DFT results

aluminium antimonate in P3$_2$21 / PBE0@PBE / theoretical band-gap energy: 5.27 eV
nickel hexathiohypodiphosphate in C2/m, -0.5% biaxial strain in the (001) plane / LDA (remark: doubtful: the gap is so narrow that the bands may be crossed or inverted) / theoretical band-gap energy: 0.08 eV; vs measured: NiPS3 (C2/m): optical gap = 1.8 eV (roughly, the onset of absorption above weak d–d peaks, between 10 and 400 K, by spectroscopic ellipsometry, on a single crystal)
RuCoNiSi6 in P3m1, +2% uniaxial strain along [1-100] / PBE / theoretical band-gap energy: 0.00 eV
Bi4 Ge1 Se8 Sn1, two-dimensional (2D) nanosheet / PBE+D3(BJ) / theoretical band-gap energy: 0.00 eV
alpha-lithium aluminium oxide in R$\bar{3}$m, -2.4% biaxial strain in the (0001) plane / GW (G0W0 from PBEsol) / theoretical band-gap energy: 9.89 eV
Nb1 S8 W3 in Cm / LDA / theoretical band-gap energy: 0.00 eV
La3 O6 Y1 in P3m1, +1% biaxial strain in the (0001) plane, other dimensions held / HSEsol / theoretical band-gap energy: 5.32 eV
Bi2 Sb2 Se1 Te5, two-dimensional (2D) nanosheet / WC / theoretical band-gap energy: 0.68 eV
tetragonal perovskite potassium metaniobate, +2.4% uniaxial strain along [100], other dimensions held / GW (G0W0 from LDA) / theoretical band-gap energy: 2.78 eV
Hf2 O9 Pb3 Sn1 in P4/mmm / vdW-DF-cx / theoretical band-gap energy: 2.40 eV
cupric selenide in P6$_3$/mmc, started as NiAs type / PBE+D3 / theoretical band-gap energy: 0.00 eV
Cu2Se in Pn-3m / GW (G0W0 from PBE) / theoretical band-gap energy: 2.26 eV; vs measured: Cu2Se (phase not stated): band gap = 1.2 eV (possibly direct)